Computed values

formula & symmetry & case & observed & method & remark & result \\
\hline
AsCaNa & F$\bar{4}$3m & wavelength: 2090 & - & at 2090 nm, r2SCAN carried to HSE06's gap by Miller's rule & - & largest effective NLO coefficient among phase-matching directions at 2090 nm 0.00 pm/V; phase-matched figure of merit d_eff²/n³ at 2090 nm 0.00 pm²/V²; orientationally averaged second-order non-linear coefficient d for a 2090 nm pump 1.63 pm/V; d$_{max}$ at 2090 nm for E(2ω) ∥ E(ω) 2.23 pm/V \\
CeRbSe$_4$ & P4/nbm & - & - & r²SCAN & - & atomic volume 30.0 Å3/atom \\
Li$_2$Pt$_3$S$_4$ & P2$_1$/c & - & - & r2SCAN+rVV10 & - & atomic volume 16.0 Å3/atom \\
Be$_{20}$Co$_2$Re & Fd$\bar{3}$m & - & - & r²SCAN & - & magnetization M 0.00 μ_B/atom \\
B$_2$BeC$_2$ & Pnma & - & - & a learned potential, on a structure that the potential relaxed and DFT didn't & - & V$_{MLIP}$ (MLIP-relaxed geometry, not DFT-relaxed) 7.62 Å3/atom; MLIP formation energy (MLIP-relaxed structure, no DFT relaxation) -0.114 eV atom⁻¹; MLP-predicted formation energy with respect to competing phases for a structure relaxed by the MLP only, without DFT 63 meV per atom \\
Mg2SnO4 & Pnma & - & - & r²SCAN & - & atomic volume 11.7 Å3/atom \\
KS$_2$Sb & R$\bar{3}$m & - & KS2Sb (C2/c): band gap = 1.67 eV (polycrystal, 300 K, database entry flagged as not calculated) & HSE & - & computed smallest direct gap 1.97 eV \\
Li4TlI5 & I4/m & - & - & HSE & - & computed smallest direct gap 3.51 eV \\
O$_4$SiTh & I4$_1$/a & - & - & DD-r2SCANH with spin-orbit coupling & - & difference between the lowest direct and fundamental band gaps (E$_{dir}$ − E$_g$) in DD-r2SCANH 0.10 eV \\
Sr2IrNbO6 (strontium iridium niobium oxide) & P21/m, monoclinic & - & - & HSE & - & computed band gap E$_g$ 1.88 eV \\
CuFe$_2$NaSe$_4$ & Cm & - & - & r²SCAN & - & formation energy per atom -0.56 eV atom⁻¹ \\
Mn$_2$OS & I$\bar{4}$2d & - & - & GGA-PBE & - & computed band gap E$_g$ 1.16 eV \\
Ti2InN & P63/mmc & - & density = 6.54 g/cm³ (hexagonal, X-ray density) & GGA-PBE & - & ρ$_{calc}$ 6.41 g/cc; E$_{compound}$ − E$_{competing}$ phases -68 meV per atom; atomisation energy per atom 5.61 eV atom⁻¹; DOS at the Fermi level 0.63 per eV per atom \\
CoCl2 & Pa-3 & - & CoCl2 (rhombohedral, R-3m): ordered moment = 3.1 μB (for Co, neutron diffraction) & GGA-PBE & - & largest atomic magnetic moment 2.42 Bohr magnetons; magnetisation μ$_{0M}$ 0.00 T; magnetic energy difference ΔE = E$_{other}$ − E$_{FM}$ (lowest-energy other order) -38 meV per magnetic atom \\
HfCo2Ge2 & I4/mmm & - & - & GGA-PBE & - & formation energy per atom -0.40 eV atom⁻¹ \\
BiNi$_9$ & I4/mmm & - & - & r²SCAN & the magnetic order is undecided & magnetization M 0.60 μ_B/atom \\
Te$_2$W & C2/m & - & Te2W (orthorhombic, Pmn21): density = 9.51 g/cm³ & r2SCAN+rVV10 & - & ρ$_{calc}$ 9.21 g/cc; E$_{compound}$ − E$_{competing}$ phases -70 meV per atom; atomisation energy per atom 4.58 eV atom⁻¹; DOS at the Fermi level 0.15 per eV per atom \\
Cs$_2$O$_3$Th & C2/m & - & - & DD-r2SCANH with spin-orbit coupling & - & computed band gap E$_g$ 4.87 eV \\
AsCu$_3$S$_4$ & P$\bar{4}$3m & - & AsCu3S4 (phase not stated): formation enthalpy = -172.2 kJ/mol (298 K, EMF) & r²SCAN & - & formation energy per atom -0.27 eV atom⁻¹ \\
Al$_2$CrF$_8$Hg & Cmmm & - & - & HSE & - & computed smallest direct gap 3.39 eV; ρ$_{calc}$ 4.15 g/cc \\
AlB$_2$FeMn & Cmcm & - & - & r²SCAN & - & ρ$_{calc}$ 5.75 g/cc; E$_{compound}$ − E$_{competing}$ phases -2 meV per atom; atomisation energy per atom 5.13 eV atom⁻¹; DOS at the Fermi level 0.27 per eV per atom \\
AlB$_4$Mo & Immm & - & - & r²SCAN & - & computed band gap E$_g$ 0.00 eV \\
CdF$_4$Tl$_2$ & I4/mmm & - & - & an optimally tuned hybrid (PBE-based, with a spin-orbit correction) & - & computed optimally tuned hybrid-functional separation between the lowest direct gap and the fundamental gap 0.10 eV \\
ordered Hg$_{0.5}$Cd$_{0.5}$S & P$\bar{4}$m2 & - & - & HSE & - & computed band gap E$_g$ 1.19 eV \\
GeO$_{12}$Ta$_4$ & I$\bar{4}$ & - & - & PET-OMAD, Reuss's bound at 300 K (on a structure that the potential relaxed and DFT didn't) & - & MLIP-predicted bulk modulus (Reuss average) at 300 K 138 GPa \\
CsCl-type FRb & - & - & FRb (NaCl structure, Fm-3m): band gap = 10.3 eV & HSE & - & computed smallest direct gap 8.40 eV \\
TiRh2Be & Fm-3m & - & - & the RPA on formation and cohesion (on PBEsol's orbitals) & - & cohesive energy E$_{coh}$ from ACFDT-RPA 5.42 eV atom⁻¹ \\
AgMoO2F4 & P-1 & - & - & r2SCAN+U & - & largest atomic magnetic moment 0.51 Bohr magnetons; magnetisation μ$_{0M}$ 0.00 T; magnetic energy difference ΔE = E$_{other}$ − E$_{FM}$ (lowest-energy other order) -39 meV per magnetic atom \\
Ca$_2$F$_6$Fe & P$\bar{3}$m1 & - & - & r²SCAN & - & ρ$_{calc}$ 3.69 g/cc; E$_{compound}$ − E$_{competing}$ phases 48 meV per atom; atomisation energy per atom 5.14 eV atom⁻¹ \\
Bi$_2$LaLi$_3$ & P$\bar{3}$m1 & - & - & r2SCAN+rVV10 & - & magnetization M 0.00 μ_B/atom \\
MgO$_3$Si & Cmme & - & MgO3Si (orthoenstatite, Pbca): formation enthalpy = -1546.3 kJ/mol (298 K, calorimetry) & r²SCAN & - & formation energy per atom -3.00 eV atom⁻¹ \\
HoLuO$_3$ & R32 & - & - & optB86b-vdW & 4f moments left out & magnetization M 0.00 μ_B/atom \\